Within PET-OMAD-S (machine-learned potential), ordered PtGe0.5Si0.5 in Pmn21 is found to have an average volume per atom of 15.5 Å³/atom.
Within r2SCAN+D3(BJ), ordered W0.5Mo0.5SSe in Cm is found to have an average volume per atom of 19.2 Å³/atom.
ordered Ba0.5Sr0.5HfO3 in P4/mmm was studied in optB88-vdW, where its average volume per atom equals 14.4 Å³/atom.
AlB2-type titanium diboride was studied in DFT (PBEsol), where its average volume per atom equals 8.4 Å³/atom. When it is measured, the volume is 8.55 Å³/atom (diffraction).